According to PBEsol+DMFT, LaCuO3 in R-3c has a largest lasting moment of a d shell in the paramagnet of 0.103 μB, a largest instantaneous moment of a d shell of 0.941 μB and a mass enhancement of the quasiparticles of 1.314. According to PET-MAD-S 1.6+D3(BJ) (machine-learned potential), SnPtS2Se2 in C2/m, No. 12 (+0.8% uniaxial strain along [001]) has a volume of 23.0 Å³/atom. At the GGA-PBEsol level, tetragonal diplatinum silicide (-2.4% biaxial strain in the (100) plane) shows a volume of 15.0 Å³/atom. When unstrained Pt2Si (I4/mmm) is measured, the volume is 15.49 Å³/atom (diffraction). At the HSE level, MgZn2Ge3 in Cmmm, No. 65 shows a calculated band gap of 0.00 eV. At the GW (G0W0@r2SCAN) level, SrVNO2 in Ima2, No. 46 (on the lattice of SrNbNO2) shows a calculated band gap of 3.02 eV. According to GGA-PBEsol, Sc6Bi2PS3 in C2/m, No. 12 has a density of states within about 0.4 eV of the Fermi level of 0.438 states/eV per atom. According to HSE, ScGa2AlO6 in R-3, No. 148 has a formation energy of -2.60 eV/atom. At the rev-vdW-DF2 level, γ-indium monoselenide in R3m, No. 160 (at 1.5 GPa) shows a lowest optical phonon at the zone centre (negative if imaginary) of 39.05 cm⁻¹. At the LDA level, barium digermanide (BaGe2) in P-3m1, No. 164 shows a lowest optical phonon at the zone centre (negative if imaginary) of 108.5 cm⁻¹. At the r²SCAN level, KIBr2 in R-3m, No. 166 shows a calculated band gap of 1.99 eV. At the r²SCAN level, Ba2MgInZn2Ga4 in C222, No. 21 (-0.5% biaxial strain in the (001) plane) shows an energy relative to the unstrained cell of 0.379 meV/atom and a mean in-plane stress, positive in tension of -0.519 GPa. At the GGA-PBEsol level, Ba2CaS3 in Immm, No. 71 (remark: without LO-TO splitting) shows a highest zone-center phonon frequency of 229 cm-1.